DFT results

[r2SCAN+SOC] Pd4ZnCuAl2 (space group Cmmm): average volume per atom = 14 Å³ per atom
[r²SCAN] Sc2S3 (space group No. 15): average volume per atom = 21 Å³ per atom
[PBEsol] SiPdGe (space group No. 189): average volume per atom = 17 Å³ per atom
[vdW-DF] Au3CuY2Mg2 (space group No. 107): average volume per atom = 21 Å³ per atom
[PET-OMat-S (machine-learned potential)] Cd6SeTe5 (space group No. 115): average volume per atom = 35 Å³ per atom
[r2SCAN+rVV10+SOC] TlAgCsFrCl6 (space group No. 216): average volume per atom = 29 Å³ per atom
[r2SCAN-L] Pb2CaSrTeSe2S (space group No. 6): average volume per atom = 30 Å³ per atom
[HSE06] Al2CuAgSe4 (space group No. 82), 4 GPa: average volume per atom = 22 Å³ per atom
[PBEsol] SrC2 (space group No. 12): average volume per atom = 19 Å³ per atom [measured: SrC2 (I4/mmm): volume 19.09 Å³/atom (diffraction)]
[r²SCAN] Si7C (space group No. 25), uniaxial strain ∥ [100]: -0.8%: average volume per atom = 17 Å³ per atom
[PBEsol] Al2In3PAs4 (space group No. 160): average volume per atom = 25 Å³ per atom
[OFR2] FeCo2Si (space group No. 225), uniaxial strain ∥ [001]: -3.6%: average volume per atom = 11 Å³ per atom
[r²SCAN] SnLaSiSb (space group No. 47): average volume per atom = 26 Å³ per atom
[r²SCAN] PdFe4Nb (space group No. 216): average volume per atom = 13 Å³ per atom
[vdW-DF2] Ba3MgO4 (space group Pm-3m): average volume per atom = 21 Å³ per atom
[HSE06] ScTi2Co3 (space group P4/mmm): average volume per atom = 14 Å³ per atom
[MACE-MPA-0 (machine-learned potential)] HfZrPt2Ga4 (space group Amm2), at 8 GPa: average volume per atom = 16 Å³ per atom
[r²SCAN] NbAu5 (space group Cmmm), -1.6% uniaxial strain along [001]: average volume per atom = 18 Å³ per atom
[HSE06] Rb5NaS2Te (space group P4/mmm): average volume per atom = 50 Å³ per atom
[PBEsol] AlPd2Ta (space group No. 123): average volume per atom = 15 Å³ per atom
[rev-vdW-DF2] MnMgSi (space group No. 129): average volume per atom = 15 Å³ per atom
[PET-MAD-S 1.6+D3(BJ) (machine-learned potential)] Zn2HgCdSe4 (space group No. 8), uniaxial strain ∥ [100]: -1%: average volume per atom = 25 Å³ per atom
[LDA] Ti2HfCN2 (space group I4/mmm): average volume per atom = 10 Å³ per atom
[LDA] BaTa2F6 (space group P-31m): average volume per atom = 14 Å³ per atom